Q: What does r²SCAN+U give for tetragonal platinum vanadium oxide PtVO$_{4}$ (I4$_{1}$md, no. 109)?
A: The atomic volume is 10.4 Å³ per atom.

Q: What does r2SCAN give for cubic Ni$_{24}$Pt$_{5}$ intermetallic (I$\bar{4}$3m, no. 217)?
A: The atomic volume is 11.5 Å³ per atom.

Task: estimate the r2SCAN result for orthorhombic Ba$_{3}$Mg$_{4}$Sn$_{4}$ intermetallic (Immm, no. 71).
Answer: atomic volume 30.7 Å³ per atom

Task: estimate the r²SCANh result for orthorhombic GaSbO$_{4}$ (Cmmm, no. 65).
Answer: atomic volume 10.7 Å³ per atom

Q: What does r2SCAN give for orthorhombic Sc$_{5}$Sb$_{4}$Se (Immm, no. 71)?
A: The atomic volume is 24.4 Å³ per atom.

Task: estimate the r2SCAN result for CsCl-type RhAl.
Answer: atomic volume 13.2 Å³ per atom

Task: estimate the r²SCAN+rVV10 result for tetragonal SiS$_{2}$ (P4$_{2}$/nmc, no. 137).
Answer: atomic volume 20.9 Å³ per atom
When SiS2 (I-42d) is measured, the volume is 21.34 Å³/atom (diffraction).

Task: estimate the r²SCAN+rVV10 result for hexagonal HoMgIn intermetallic (P$\bar{6}$2m, no. 189).
Answer: atomic volume 24.6 Å³ per atom